{"formula": "trigonal ZrTaSnS6 (zirconium tantalum tin sulfide)", "sg": "P3m1", "xc": "r2SCAN+D3(BJ)", "remark": "without LO-TO splitting", "highest optical phonon frequency at Γ [1/cm]": 377}
{"formula": "monoclinic GaSb3Se3Te3", "sg": "Pm", "case": "on the lattice of InSb3Se3Te3", "xc": "r2SCAN+rVV10", "remark": "without LO-TO splitting", "highest optical phonon frequency at Γ [1/cm]": 213}
{"formula": "monoclinic RbAgInF6 (rubidium silver indium fluoride)", "sg": "C2", "xc": "PET-MAD-S 1.6 (machine-learned potential)", "remark": "without LO-TO splitting", "highest optical phonon frequency at Γ [1/cm]": 498}
{"formula": "CdPSeTe2", "sg": "C2/m", "xc": "PET-OMat-S+D3(BJ) (machine-learned potential)", "remark": "without LO-TO splitting", "highest optical phonon frequency at Γ [1/cm]": 424}
{"formula": "orthorhombic BeHgMnTe3 (beryllium mercury manganese telluride)", "sg": "Imm2", "xc": "r²SCAN", "remark": "not the ground state; without LO-TO splitting", "highest optical phonon frequency at Γ [1/cm]": 427}
{"formula": "tetragonal CaCu2SiS4", "sg": "I-42m", "case": "+1.6% uniaxial strain along [100], other dimensions held", "xc": "LDA", "remark": "without LO-TO splitting", "highest optical phonon frequency at Γ [1/cm]": 514}
{"formula": "SnFe3Ge2", "sg": "P6/mmm", "case": "-1.5% uniaxial strain along [11-20]", "xc": "GGA-PBEsol", "remark": "without LO-TO splitting", "highest optical phonon frequency at Γ [1/cm]": 314}
{"formula": "monoclinic Zn5S3Te2", "sg": "C2", "case": "+3% uniaxial strain along [010]", "xc": "GGA-PBEsol", "remark": "without LO-TO splitting", "highest optical phonon frequency at Γ [1/cm]": 309}
{"formula": "chalcopyrite CdGeAs2", "sg": "I-42d", "case": "+1.5% uniaxial strain along [110]", "xc": "GGA-PBEsol", "remark": "without LO-TO splitting", "highest optical phonon frequency at Γ [1/cm]": 258, "experiment": "CdGeAs2 (I-42d): highest zone-centre phonon 274 cm⁻¹ (at room temperature, by Raman scattering, on a slice of an ingot)"}
{"formula": "hexagonal WZrMo2S8 (tungsten zirconium molybdenum sulfide)", "sg": "P-6m2", "xc": "rVV10", "remark": "without LO-TO splitting", "highest optical phonon frequency at Γ [1/cm]": 425}
{"formula": "rhombohedral KNa2Au3SbP", "sg": "R3m", "case": "-1.6% biaxial strain in the (0001) plane", "xc": "PET-OMat-S (machine-learned potential)", "remark": "without LO-TO splitting", "highest optical phonon frequency at Γ [1/cm]": 314}
{"formula": "ZrCu2Ge2", "sg": "I4/mmm", "xc": "LDA", "remark": "without LO-TO splitting", "highest optical phonon frequency at Γ [1/cm]": 310}
{"formula": "HfTiSi", "sg": "P4/nmm", "case": "+2.4% uniaxial strain along [110], other dimensions held", "xc": "MACE-MPA-0 (machine-learned potential)", "remark": "without LO-TO splitting", "highest optical phonon frequency at Γ [1/cm]": 301}
{"formula": "orthorhombic CaPbHf2O6 (calcium lead hafnium oxide)", "sg": "Imm2", "case": "+2% biaxial strain in the (100) plane", "xc": "r²SCAN", "remark": "without LO-TO splitting", "highest optical phonon frequency at Γ [1/cm]": 784}
{"formula": "Ag3Pt4Zn", "sg": "I4/mmm", "xc": "GGA-PBEsol", "remark": "without LO-TO splitting", "highest optical phonon frequency at Γ [1/cm]": 209}
{"formula": "monoclinic ZnCu2GeTeSe3", "sg": "Cm", "xc": "GGA-PBEsol", "remark": "without LO-TO splitting", "highest optical phonon frequency at Γ [1/cm]": 250}
{"formula": "Ta2Si", "sg": "I4/mcm", "case": "-1.5% biaxial strain in the (001) plane", "xc": "PET-OMAD-S (machine-learned potential)", "remark": "without LO-TO splitting", "highest optical phonon frequency at Γ [1/cm]": 403}
{"formula": "CrIrTe", "sg": "Cmcm", "case": "+3.6% shear strain between [010] and [001]", "xc": "rVV10", "remark": "without LO-TO splitting", "highest optical phonon frequency at Γ [1/cm]": 323}
{"formula": "tetragonal RbNaMg2P2 (rubidium sodium magnesium phosphide)", "sg": "P4mm", "xc": "PET-MAD-S 1.6 (machine-learned potential)", "remark": "without LO-TO splitting", "highest optical phonon frequency at Γ [1/cm]": 351}
{"formula": "orthorhombic MnCo intermetallic", "sg": "Pmma", "case": "at 2 GPa", "xc": "SOGGA", "remark": "without LO-TO splitting", "highest optical phonon frequency at Γ [1/cm]": 335}
{"formula": "tetragonal Sn2HfO4 (tin hafnium oxide)", "sg": "P42/mbc", "xc": "GGA-PBEsol", "remark": "without LO-TO splitting", "highest optical phonon frequency at Γ [1/cm]": 645}
{"formula": "rhombohedral Mo2WB6 (molybdenum tungsten boride)", "sg": "R-3m", "xc": "PET-OMat-S (machine-learned potential)", "remark": "without LO-TO splitting", "highest optical phonon frequency at Γ [1/cm]": 849}
{"formula": "monoclinic SnPtS2TeSe", "sg": "C2/m", "case": "-1.2% uniaxial strain along [010]", "xc": "rVV10", "remark": "without LO-TO splitting", "highest optical phonon frequency at Γ [1/cm]": 282}
{"formula": "Bi2ScO4F", "sg": "C2/m", "xc": "r2SCAN+D3(BJ)-ATM", "remark": "without LO-TO splitting", "highest optical phonon frequency at Γ [1/cm]": 546}